Calculated properties

Within PET-OMAD-S (machine-learned potential), ordered NbAs0.25P0.75 (space group C2, No. 5) (+0.5% biaxial strain in the (001) plane) is found to have a V/N of 16.1 Å^3/atom.
Within GGA-PBEsol, β-yttrium pyrosilicate is found to have a V/N of 13.0 Å^3/atom. Experiment gives it a volume of 12.91 Å³/atom (100 K, diffraction).
AuCu3-type YSn3 (space group Pm-3m) was studied in optB88-vdW, where its V/N equals 27.4 Å^3/atom.
Within GFN1-xTB (tight binding), ordered In0.4Ga0.4Al0.2N (space group Imm2, No. 44) (+2% biaxial strain in the (001) plane) is found to have a V/N of 14.5 Å^3/atom.
zinc-blende cadmium sulphide (space group F-43m, No. 216) (+1.5% biaxial strain in the (110) plane) was studied in GGA-PBEsol, where its V/N equals 25.2 Å^3/atom. Experiment gives unstrained CdS (F-43m) a volume of 24.81 Å³/atom (diffraction).
ordered Cd0.5Hg0.5S (space group P3m1, No. 156) was studied in Stillinger-Weber (force field), where its V/N equals 25.0 Å^3/atom.
CuCo2Ge2 (space group Pmma, No. 51) (+1.6% biaxial strain in the (100) plane) was studied in GGA-PBE, where its V/N equals 13.2 Å^3/atom.
2H-CuAlO2 (space group P63/mmc) (+1% biaxial strain in the (0001) plane) was studied in CHGNet 0.3.0 (machine-learned potential), where its V/N equals 10.4 Å^3/atom. When unstrained CuAlO2 (P63/mmc) is measured, the volume is 9.99 Å³/atom (diffraction).
SnSi5 (space group Imm2, No. 44) (at 1 GPa) was studied in optB86b-vdW, where its V/N equals 22.2 Å^3/atom.
cubic BTO (space group Pm-3m, No. 221) (+1.5% biaxial strain in the (110) plane) was studied in GGA-PBEsol, where its V/N equals 12.9 Å^3/atom. In the lab, unstrained BaTiO3 (Pm-3m) shows a volume of 12.86 Å³/atom (diffraction).
Within GGA-PBEsol, LuCuNCl (space group P3m1, No. 156) is found to have a V/N of 16.6 Å^3/atom.
Within GGA-PBE, Si6C5Ge (space group Cm, No. 8) (+2.4% biaxial strain in the (001) plane) is found to have a V/N of 12.4 Å^3/atom.
EuZnAlP2 (space group P21/m, No. 11) was studied in GGA-PBE, where its V/N equals 19.9 Å^3/atom.
Within PBE+D3(BJ), VSeTe (space group R3m, No. 160) is found to have a V/N of 21.5 Å^3/atom.
Within GGA-PBEsol, Sr2ZrTiO6 (space group P4mm) is found to have a V/N of 13.1 Å^3/atom.
In2Al (space group I4/mmm) was studied in PET-OMat-S (machine-learned potential), where its V/N equals 24.2 Å^3/atom.
Within MACE-MPA-0 (machine-learned potential), Hf2Ag (space group I4/mmm) (at 1.5 GPa) is found to have a V/N of 20.3 Å^3/atom.
KGeAsCl2 (space group P-6m2, No. 187) (at 4.5 GPa) was studied in LAK, where its V/N equals 25.8 Å^3/atom.
Within PBE+D3(BJ), Cu2AsF (space group P-4m2) (remark: doubtful: it relaxed to a cell whose proportions differ from the given one's by over 8%) is found to have a V/N of 14.7 Å^3/atom.
Within GGA-PBEsol, HfSi4CGe4 (space group R3m) (at 5 GPa) is found to have a V/N of 17.5 Å^3/atom.
Within PET-OMat-S (machine-learned potential), SnGe6SeTe6 (space group Cm, No. 8) is found to have a V/N of 28.5 Å^3/atom.
Within PET-OMat-S (machine-learned potential), VTaSe4 (space group Cmmm, No. 65) is found to have a V/N of 22.7 Å^3/atom.
AlBNP (space group P3m1, No. 156) was studied in r²SCAN+rVV10, where its V/N equals 13.2 Å^3/atom.
Pb2HfSnO6 (space group I4mm, No. 107) was studied in GGA-PBEsol, where its V/N equals 13.9 Å^3/atom.